{"formula": "ordered InP₀.₂₅As₀.₂₅Sb₀.₅", "sg": "P3m1", "xc": "GGA-PBEsol", "remark": "without LO-TO splitting", "highest optical phonon frequency at Γ [cm-1]": 298}
{"formula": "double perovskite LiLa₂NbO₆", "xc": "GGA-PBEsol", "remark": "without LO-TO splitting", "highest optical phonon frequency at Γ [cm-1]": 706}
{"formula": "ZrRh3Ge2", "sg": "P63/mmc", "xc": "GGA-PBEsol", "remark": "without LO-TO splitting", "highest optical phonon frequency at Γ [cm-1]": 253}
{"formula": "CoAgCu", "sg": "C2/m", "xc": "EAM (force field)", "remark": "without LO-TO splitting", "highest optical phonon frequency at Γ [cm-1]": 252}
{"formula": "Fe₂Al", "sg": "I4₁/amd", "xc": "GGA-PBEsol", "remark": "without LO-TO splitting", "highest optical phonon frequency at Γ [cm-1]": 382}
{"formula": "Pd₃V₂S₈", "sg": "P3̄m1", "xc": "PET-MAD-S 1.6+D3(BJ) (machine-learned potential)", "remark": "doubtful: it relaxed to a cell whose proportions differ from the given one's by over 8%; without LO-TO splitting", "highest optical phonon frequency at Γ [cm-1]": 532}
{"formula": "Ir3Ni7", "sg": "C2/m", "xc": "GGA-PBEsol", "remark": "without LO-TO splitting", "highest optical phonon frequency at Γ [cm-1]": 272}
{"formula": "CsMoTeO₆", "sg": "P312", "xc": "PET-OMat-S (machine-learned potential)", "remark": "without LO-TO splitting", "highest optical phonon frequency at Γ [cm-1]": 636}
{"formula": "Ti₂PdCu₂", "sg": "P4/nmm", "xc": "GGA-PBEsol", "remark": "without LO-TO splitting", "highest optical phonon frequency at Γ [cm-1]": 309}
{"formula": "CuAu₅Sn₄", "sg": "I4", "xc": "PET-MAD-S 1.6 (machine-learned potential)", "remark": "without LO-TO splitting", "highest optical phonon frequency at Γ [cm-1]": 174}
{"formula": "Ti₅WZn₂", "sg": "I4/mmm", "xc": "PET-MAD-S 1.6 (machine-learned potential)", "remark": "without LO-TO splitting", "highest optical phonon frequency at Γ [cm-1]": 262}
{"formula": "Ti₃RuZn₂", "sg": "P4/mmm", "xc": "MACE-MPA-0 (machine-learned potential)", "remark": "without LO-TO splitting", "highest optical phonon frequency at Γ [cm-1]": 245}
{"formula": "MgLaIrSi2", "sg": "I-4m2", "xc": "MACE-MPA-0 (machine-learned potential)", "remark": "without LO-TO splitting", "highest optical phonon frequency at Γ [cm-1]": 366}
{"formula": "magnesium orthogermanate (Mg₂GeO₄)", "sg": "Fddd", "xc": "MACE-MPA-0+D3(BJ) (machine-learned potential)", "remark": "without LO-TO splitting", "highest optical phonon frequency at Γ [cm-1]": 766, "experiment": "Mg2GeO4 (Fd-3m): highest zone-centre phonon 777 cm⁻¹ (powder, Raman)"}
{"formula": "TiPtCuAl", "sg": "F4̄3m", "xc": "GGA-PBEsol", "remark": "without LO-TO splitting", "highest optical phonon frequency at Γ [cm-1]": 287}
{"formula": "PtPd₆Au₂", "sg": "C2/m", "xc": "MACE-MPA-0 (machine-learned potential)", "remark": "without LO-TO splitting", "highest optical phonon frequency at Γ [cm-1]": 178}
{"formula": "LiTlHgTe2", "sg": "C2/m", "xc": "GGA-PBEsol", "remark": "without LO-TO splitting", "highest optical phonon frequency at Γ [cm-1]": 308}
{"formula": "Ir₂CoPt", "sg": "P4mm", "xc": "GGA-PBEsol", "remark": "without LO-TO splitting", "highest optical phonon frequency at Γ [cm-1]": 253}
{"formula": "YInSn", "sg": "P3m1", "xc": "MACE-MPA-0 (machine-learned potential)", "remark": "without LO-TO splitting", "highest optical phonon frequency at Γ [cm-1]": 153}
{"formula": "Rh2Ga5", "sg": "C2/c", "xc": "GGA-PBEsol", "remark": "without LO-TO splitting", "highest optical phonon frequency at Γ [cm-1]": 293}
{"formula": "Pt₈Ge", "sg": "I4/mmm", "xc": "GGA-PBEsol", "remark": "without LO-TO splitting", "highest optical phonon frequency at Γ [cm-1]": 177}
{"formula": "Mn₂IrSi", "sg": "F4̄3m", "xc": "SevenNet-l3i5 (machine-learned potential)", "remark": "without LO-TO splitting", "highest optical phonon frequency at Γ [cm-1]": 260}
{"formula": "Ca₅PdAg₄", "sg": "P4/mmm", "xc": "PET-OMAD-S (machine-learned potential)", "remark": "without LO-TO splitting", "highest optical phonon frequency at Γ [cm-1]": 218}
{"formula": "Al2GeO5", "sg": "Cmcm", "xc": "rigid-ion Morse (force field)", "remark": "doubtful: it relaxed to a cell whose proportions differ from the given one's by over 8%; without LO-TO splitting", "highest optical phonon frequency at Γ [cm-1]": 968}